Calculated properties

Compound & Space group & Case & Functional & Remark & Result & experiment \\
\hline
V$_{3}$S$_{4}$ & P6$_{3}$/m, hexagonal & fluorine-for-sulfur substitution (6-fold site), 1 in 16 & rev-vdW-DF2 & - & electronic DOS in a window of about ±0.4 eV centered on the Fermi energy 0.583 states/eV per atom & - \\
SnGe (001) & Pmma, orthorhombic & 12.3 Å film, hydrogen-capped & DFT (PBEsol) & - & electronic DOS in a window of about ±0.2 eV centered on the Fermi energy 0.058 states/eV per atom; surface energy referenced to the bulk and molecular H$_{2}$ 0.777 J m-2 & - \\
BaLu2O4 & Fd-3m & - & SevenNet-0 (machine-learned potential) & - & Hill-averaged shear modulus G$_{H}$ 30.17 GPa; Young's modulus E in the Hill approximation 82.99 GPa; c$_{11}$ 129.9 GPa; c$_{12}$ 101.3 GPa; c$_{44}$ 49.51 GPa; ν$_{H}$ 0.375 & - \\
AgNCO & P21/m & B substituting for N, 1 in 12 & r²SCAN+D3(BJ) & - & substitutional energy 2.57 eV & - \\
RbNa$_{2}$AcI$_{6}$ & R3, rhombohedral & neutral iodine vacancy (3-fold site), 30-atom cell, from the pure elements & hybrid DFT (HSE06) & doubtful: it includes the strain energy of another functional's geometry & ΔE$_{f}$ 3.84 eV & - \\
Ti$_{8}$Ta (100) & I4/mmm, tetragonal & 8.7 Å film & MS-PBEl & - & electronic DOS in a window of about ±0.2 eV centered on the Fermi energy 1.422 states/eV per atom & - \\
Hf$_{2}$Ni$_{2}$Ga & P4/mbm, tetragonal & - & PBEsol+DMFT & - & largest paramagnetic-state d-shell local moment at long times 0.036 Bohr magnetons; largest instantaneous d-electron local moment 1.032 Bohr magnetons; ratio of the quasiparticle effective mass to the band mass 1.079 & - \\
MnPt$_{3}$Cu & Cmcm, orthorhombic & - & AM05 & not the ground state & total magnetic moment per atom 0.77 μ_B/atom & - \\
InGaS$_{3}$ & P6$_{1}$, hexagonal & lead-for-indium substitution, 1 in 6 & PBEsol+D3(BJ) & - & computed largest E$_{g}$ near the Fermi energy 1.422 eV; computed ε(lowest unoccupied) − ε(highest occupied) 0.000 eV & undoped InGaS3 (P61): band gap = 2.73 eV (imaging spectroscopic ellipsometry) \\
NaIrPb$_{2}$O$_{6}$ & R3, rhombohedral & neutral hydrogen interstitial, 40-atom cell & rMS-RPBEl & - & electronic DOS in a window of about ±0.4 eV centered on the Fermi energy 0.368 states/eV per atom & - \\
post-perovskite MgGeO3 & Cmcm & P substituting for Mg, 1 in 6 & DFT (PBEsol) & - & substitutional energy 5.05 eV & - \\
SrPd$_{2}$Sb (100) & Pnma, orthorhombic & 7.8 Å film & hybrid DFT (HSE06) & - & electronic DOS in a window of about ±0.2 eV centered on the Fermi energy 0.551 states/eV per atom & - \\
HfTa3Nb2N6 & P3m1 & - & r²SCAN+SOC & - & electronic DOS in a window of about ±0.4 eV centered on the Fermi energy 0.205 states/eV per atom & - \\
Pd2Au3In2 & - & (100) film, about 9 Å thick (on the ordered crystal's own axes), with Cu for the outermost Pd & DFT (PBEsol) & doubtful & electronic DOS in a window of about ±0.2 eV centered on the Fermi energy 0.476 states/eV per atom & - \\
Sr$_{2}$Cu & C2/m, monoclinic & neutral oxygen interstitial, 36-atom cell, Cu-rich & DFT (PBEsol) & - & ΔE$_{f}$ -4.98 eV & - \\
PtTe$_{2}$ & P$\bar{3}$m1, trigonal & germanium-for-tellurium substitution, 1 in 18 & hybrid DFT (HSE06) & - & electronic DOS in a window of about ±0.4 eV centered on the Fermi energy 0.240 states/eV per atom & - \\